Computed values

HfMo$_{4}$Se$_{9}$Te in P3m1, no. 156 by optB88-vdW => heat of formation -0.5 eV/atom
NbNiGe in P6$_{3}$mc, no. 186 by PET-OMat-S (machine-learned potential) => B$_{0}$ 167 GPa
ordered Mg$_{0.4}$Hg$_{0.6}$S in R$\bar{3}$m, no. 166 by DFT (PBEsol) => DOS within ~0.2 eV of E$_{F}$ 0.321 states/eV per atom
ordered In$_{0.75}$Al$_{0.25}$As in P3m1, no. 156, (0001) in-plane biaxial strain of +1.5% by HSE06 hybrid DFT (remark: without LO-TO splitting) => highest Γ-point phonon frequency 352 1/cm
Zn3GaAlSe6 in R3m by BEEF-vdW => heat of formation -0.6 eV/atom
BaAlGaO$_{4}$ in P1, no. 1 by DFT (PBEsol) => B$_{0}$ 78 GPa
Ba$_{2}$SrAg in P4/mmm, no. 123 by DFT (PBEsol) => c$_{13}$ 10.06 GPa, c$_{33}$ 25.21 GPa, c$_{44}$ 9.85 GPa, ħω_p (directional average) 2.665 eV, in-plane Drude plasma frequency 2.901 eV, ω$_{p}$ ∥ c 2.116 eV
SrCuLaSe$_{3}$ in P2$_{1}$/m, no. 11 by DFT (PBEsol) (remark: doubtful) => one-third of the trace of the high-frequency dielectric tensor 7.314, mean phonon thermal conductivity κ$_{ph}$ at a temperature of 300 K 1.385 W/mK, average lattice thermal conductivity of the isotopically pure crystal at 300 K 1.393 W/mK, direction-averaged n(0) 2.704
SnPb3STeSe2 in Pmm2 by PBEsol0 => calculated direct gap E$_{g}$,dir 1.296 eV
BaAl$_{2}$O$_{4}$ in P6$_{3}$22, no. 182 by DFT-LDA => atomic volume 14 Å³/atom; vs experimental value: volume 14.82 Å³/atom (diffraction)
Ti$_{6}$O in P$\bar{3}$1m, no. 162 by DFT-LDA => atomic volume 14 Å³/atom; vs experimental value: volume 15.43 Å³/atom (diffraction)
Ti$_{2}$Ru$_{3}$In in P4/mmm, no. 123 by r2SCAN meta-GGA => atomic volume 15 Å³/atom
Cs2H2SeS in Pm by r2SCAN meta-GGA => one-third of the trace of the high-frequency dielectric tensor 2.765, direction-averaged n(0) 1.663
Ga$_{5}$N$_{2}$As$_{3}$ in R3m, no. 160, in the unit cell of Ga$_{5}$N$_{2}$P$_{3}$ by vdW-DF-cx => DOS within ~0.2 eV of E$_{F}$ 0.059 states/eV per atom
L12 Pt3Ag in Pm-3m, +2.4% biaxial strain in the (001) plane, other dimensions held by WC => DOS within ~0.2 eV of E$_{F}$ 1.003 states/eV per atom, mean magnitude of the group velocity on the Fermi surface 3.946 10⁵ m/s
GeSi$_{2}$ in P3m1, no. 156, -1.2% axial strain in the [0001] direction by PBEsol on HSE06 bands + SOC (remark: doubtful) => directionally averaged electron mobility at 300 K 974.2 cm²/(V s), longitudinal electron mobility (parallel to stress, 300 K) 795.5 cm²/(V s), mean electron mobility transverse to the applied stress at 300 K 1064 cm²/(V s), directionally averaged hole mobility at 300 K 2274 cm²/(V s), 300 K mobility of holes averaged over directions perpendicular to the stress 907.2 cm²/(V s)